DFT results

With HSE, we obtain for MgSb2P2O10 [#1] a lattice constant a of 5.407 Å, a lattice constant b of 5.431 Å and a lattice constant c of 8.035 Å.
With r²SCAN, we obtain for Zn substituting for Ga (next to 5 Ga) in BaCoGa6 [P4/mmm] (16.7% Zn) a lattice constant a of 4.295 Å, a mean distance from the doped site to its 5 nearest neighbours of 2.625 Å and a change in volume per atom of -0.616 %.
With r²SCAN, we obtain for the Mg-Pt-Ga compound MgPt5Ga [#123] a lattice constant a of 3.922 Å and a lattice constant c of 7.233 Å.
Calculations on the Zr-Pb-Sn compound Zr5Pb3Sn [#193] with r²SCAN yield a lattice constant a of 8.922 Å and a lattice constant c of 6.028 Å.
Calculations on calcium rhodium germanide (CaRh3Ge2) [#191] with r²SCAN yield a lattice constant a of 5.637 Å, a lattice constant c of 3.716 Å, a density of 8.023 g/cm³, a mean distance to the nearest neighbour of 2.601 Å and a mean distance from Ca to its 20 nearest neighbours of 3.373 Å.
With r²SCAN, we obtain for the Sc-Au-Cu-Zn compound Sc3Au2CuZn3 [#189] a lattice constant a of 7.052 Å, a lattice constant c of 3.638 Å, a density of 8.357 g/cm³, a mean distance to the nearest neighbour of 2.654 Å and a shortest distance between two atoms of 2.493 Å.
With r²SCAN, we obtain for yttrium ruthenium phosphide (YRu6P4) [#187] a lattice constant a of 6.902 Å and a lattice constant c of 3.715 Å.
Calculations on Rh substituting for Re in ReSTe [F-43m] (1 in 16) with r²SCAN yield a lattice constant a of 10.15 Å, a mean distance from the doped site to its 3 nearest neighbours of 2.422 Å and a change in volume per atom of 0.578 %.
Calculations on zirconium nickel silicide (ZrNiSi) [#62] with r²SCAN yield a lattice constant a of 6.467 Å, a lattice constant b of 3.798 Å and a lattice constant c of 7.253 Å. In experiments on it, a = 6.47, b = 3.815, c = 7.263 Å (quoted from experiment, on the paper's own axes).
Calculations on Mn substituting for Cu in TiCu2Al [P63/mmc] (1 in 16) with r²SCAN yield a lattice constant a of 4.101 Å, a lattice constant c of 7.611 Å, a mean distance from the doped site to its 11 nearest neighbours of 2.564 Å and a change in volume per atom of 0.010 %.
Calculations on the Ta-Pt compound TaPt8 [#139] with r²SCAN yield a lattice constant a of 8.404 Å, a lattice constant c of 3.929 Å, a density of 20.85 g/cm³, a mean distance to the nearest neighbour of 2.748 Å and a shortest distance between two atoms of 2.725 Å.
With r²SCAN, we obtain for Hf_{Nb} (next to 3 C and 3 N) in Nb2MoCN2 [#156] (substitution level 1/8) a lattice constant a of 2.949 Å, a lattice constant c of 8.611 Å, a mean distance from the doped site to its 6 nearest neighbours of 2.290 Å and a change in volume per atom of 0.800 %.
Calculations on Te_{P} (6-fold site) in potassium monophosphide (KP) [#19] (substitution level 1/16) with HSE yield a lattice constant a of 6.185 Å, a lattice constant b of 6.603 Å, a lattice constant c of 11.53 Å and a change in volume per atom of 4.168 %.
Calculations on S_{As} in Pb2AsI [#160] (substitution level 1/7) with r²SCAN yield a lattice constant a of 4.365 Å, a lattice constant c of 24.53 Å, a mean distance from the doped site to its 6 nearest neighbours of 3.016 Å and a change in volume per atom of -0.599 %.
With r²SCAN, we obtain for Ag_{Sr} (8-fold site) in strontium tin oxide (Sr3Sn2O7) [#63] (substitution level 1/6) a lattice constant a of 20.42 Å, a lattice constant b of 5.779 Å, a lattice constant c of 5.707 Å, a mean distance from the doped site to its 8 nearest neighbours of 2.691 Å and a change in volume per atom of -1.186 %.
Calculations on Ti_{Zr} in zirconium monosulfide (ZrS) [#129] (substitution level 1/16) with r²SCAN yield a lattice constant a of 3.589 Å, a lattice constant c of 5.545 Å, a mean distance from the doped site to its 6 nearest neighbours of 2.619 Å and a change in volume per atom of -0.756 %.